Relaxed structures from a DFT study of interstitial Mn in ZnTe (F-43m)

They can include metastable forms and reference structures, such as a clean host or a free molecule. Learned potentials proposed many of the starting structures, and made any amorphous part.

A periodic cell (MnTe27Zn27, charge +2, net moment 5 μB), relaxed in DD-RSH-CAM:
55
Lattice="9.1221 0 -9.1221 0 9.1221 -9.1221 9.1221 9.1221 0" pbc="T T T"
Zn 12.071 12.027 -18.094
Zn 15.353 15.309 -18.077
Te 13.712 13.654 -16.715
Te 10.613 10.557 -16.643
Te 16.823 16.77 -16.619
Zn 9.146 12.198 -15.179
Zn 12.156 15.209 -15.159
Zn 15.163 18.227 -15.173
Te 10.593 7.645 -13.731
Te 7.682 10.552 -13.717
Te 13.706 10.625 -13.643
Te 10.672 13.655 -13.645
Te 16.738 13.658 -13.647
Te 13.706 16.686 -13.647
Zn 12.056 6.188 -12.257
Zn 6.225 12.017 -12.251
Zn 9.151 15.209 -12.164
Zn 12.156 18.209 -12.167
Zn 6.094 6.05 -12.123
Zn 9.143 9.103 -12.079
Zn 12.192 12.15 -12.123
Te 10.688 4.529 -10.623
Te 13.707 7.549 -10.613
Te 7.616 7.564 -10.618
Te 4.58 10.635 -10.618
Te 10.672 10.623 -10.614
Te 16.736 10.625 -10.62
Te 7.599 13.654 -10.607
Te 13.705 13.655 -10.615
Te 10.673 16.685 -10.62
Zn 9.15 18.228 -9.158
Zn 6.096 3.028 -9.103
Zn 3.071 6.05 -9.105
Zn 9.133 6.085 -9.071
Zn 6.132 9.085 -9.071
Zn 12.157 9.111 -9.067
Zn 9.156 12.11 -9.065
Te 7.615 4.535 -7.587
Te 4.585 7.563 -7.589
Te 10.662 7.575 -7.574
Te 7.626 10.609 -7.572
Te 13.703 10.624 -7.587
Te 10.672 13.654 -7.587
Zn 6.128 6.083 -6.067
Zn 3.129 9.104 -6.059
Zn 9.143 9.096 -6.059
Zn 12.157 12.113 -6.068
Zn 9.147 15.117 -6.053
Zn 6.135 12.111 -6.036
Te 4.576 4.529 -4.51
Te 7.625 7.576 -4.542
Te 10.658 10.608 -4.546
Zn 6.133 9.109 -3.041
Zn 9.134 12.111 -3.045
Mn 4.592 4.548 -1.5
